DFT results

We ran DFT (r2SCAN) on cubic Tl2TiCl6 (space group #225) and found that its volume is 26.6 Å³ per atom.
When orthorhombic ordered Au3I0.5Br1.5 (space group #63) is calculated with r2SCAN+D4, the volume is 27.4 Å³ per atom.
We ran DFT (PBE) on rhombohedral CaSnF6 (space group #148) and found that its volume is 19.2 Å³ per atom.
We ran HSEsol on tetragonal Li2MgAs2 (space group #113) and found that its volume is 20.0 Å³ per atom.
When rhombohedral Y8P3I8 (space group #166) is calculated with DFT (PBE), the volume is 35.0 Å³ per atom.
When orthorhombic Lu2BiS3Cl3 (space group #59) is calculated with r2SCAN+D4, the volume is 26.6 Å³ per atom.
We ran DFT (r2SCAN) on CaCo2B2 (space group I4/mmm) and found that its volume is 12.4 Å³ per atom.
We ran DFT (r2SCAN) on KVO2F (space group Pmm2) and found that its volume is 14.2 Å³ per atom.
We ran LAK on hexagonal LiCaP (space group #189) and found that its volume is 19.4 Å³ per atom.
When rhombohedral NaNdSe2 (space group #166) is calculated with DFT (PBE), the volume is 27.9 Å³ per atom.
We ran DFT (r2SCAN) on ScRu2Si2 (space group Pbcm) and found that its volume is 14.6 Å³ per atom.
When orthorhombic LiNdSn2 (space group #63) is calculated with DFT (r2SCAN), the volume is 24.3 Å³ per atom.
We ran DFT (r2SCAN) on tetragonal CaPtAs (space group #109) and found that its volume is 21.2 Å³ per atom.
We ran DFT (r2SCAN) on tetragonal NaYF4 (space group #123) and found that its volume is 13.1 Å³ per atom.
When hexagonal Na2CuBe3P3 (space group #187) is calculated with r2SCAN+rVV10, the volume is 15.7 Å³ per atom.
When Na4NbO4Cl (space group P-1) is calculated with DFT (PBE), the volume is 15.0 Å³ per atom.
We ran DFT (r2SCAN) on rhombohedral V3C2 (space group #166) and found that its volume is 10.1 Å³ per atom.
When monoclinic La4IrBr5 (space group #12) is calculated with r2SCAN+rVV10, the volume is 33.9 Å³ per atom.
When triclinic ordered AuI1.5Br0.5 (space group #2) is calculated with optB86b-vdW, the volume is 32.8 Å³ per atom.
We ran r2SCAN+rVV10 on monoclinic AgCoF5 (space group #15) and found that its volume is 13.2 Å³ per atom. Experimentally, it has a volume of 13.41 Å³/atom (293 K, diffraction).
When trigonal Tl2CdSc2Te5 (space group #156) is calculated with hybrid DFT (HSE06), the volume is 32.6 Å³ per atom.
We ran r2SCAN+U on Na3Ni3PtO8 (space group C2/m) and found that its volume is 10.8 Å³ per atom.
When orthorhombic CaIBr (space group #62) is calculated with r2SCAN+rVV10, the volume is 35.9 Å³ per atom.
When Sr2NCl (space group R-3m) is calculated with DFT (r2SCAN), the volume is 23.0 Å³ per atom. Experiment gives Sr2NCl (R-3m) a volume of 22.81 Å³/atom (diffraction).
When orthorhombic Ba4CoTaO8 (space group #65) is calculated with r2SCAN+U, the volume is 15.8 Å³ per atom.
When CuBr2 (space group I-4) is calculated with rev-vdW-DF2, the volume is 29.0 Å³ per atom. As measured, CuBr2 (C2/m) has a volume of 25.58 Å³/atom (293 K, diffraction).
We ran DFT (r2SCAN) on orthorhombic ordered Cd0.5Zn0.5Te (space group #33) and found that its volume is 31.8 Å³ per atom.
When rhombohedral YAgS2 (space group #166) is calculated with r2SCAN+rVV10, the volume is 21.1 Å³ per atom.
When orthorhombic SrPtCd (space group #62) is calculated with DFT (PBE), the volume is 24.9 Å³ per atom. In the lab, SrPtCd (Pnma) shows a volume of 24.41 Å³/atom (298 K, diffraction).
We ran DFT (r2SCAN) on triclinic TlThF5 (space group #2) and found that its volume is 17.0 Å³ per atom.
When orthorhombic Ti2NbZnAl6 (space group #65) (without spin polarization) is calculated with DFT (r2SCAN), the volume is 15.6 Å³ per atom.
When B5SeS4 (space group R-3m) is calculated with DFT (r2SCAN), the volume is 15.0 Å³ per atom.